Formula & Symmetry & Case & expt. & Functional & Bulk modulus B [GPa] \\
\hline
BaPbH6 & R-3m & - & - & PBEsol & 34 \\
TaSi3CGe3 & Cm & - & - & PET-MAD-S 1.6 (machine-learned potential) & 94 \\
YAlN2 & C2/m & - & - & PBEsol & 141 \\
Ti3Hg & Pm-3m & - & - & PBE & 116 \\
cristobalite-type boron orthophosphate & - & - & bulk modulus 56 GPa (powder, high-pressure X-ray diffraction) & PBEsol & 56 \\
Sc2GaN3 & P-3m1 & in the unit cell of Sc2AlN3 & - & PBEsol & 250 \\
Bi2S3 & R-3m & - & Bi2S3 (Pnma): bulk modulus 36.6 GPa (pressure-volume equation of state) & PBE+D3(BJ) & 38 \\
Zr3CN & R3c & - & - & PET-OMAD-S (machine-learned potential) & 151 \\
AlBNSb & P3m1 & - & - & LDA & 121 \\
Al4P3As & R-3m & - & - & SevenNet-0 (machine-learned potential) & 114 \\
PtPd3Ge4 & Pm & - & - & PET-OMat-S (machine-learned potential) & 126 \\
CsCl-type MgRh & - & - & - & PBEsol & 129 \\
Mg4Se3S & Pm-3m & - & - & PBE & 64 \\
delafossite CuGaO2 & R-3m & - & bulk modulus 202 GPa (delafossite, powder) & r2SCAN & 175 \\
Ni7Si4 & P-6m2 & - & - & PET-OMat-S (machine-learned potential) & 191 \\
Al4PN3 & Cm & - & - & MACE-MPA-0 (machine-learned potential) & 147 \\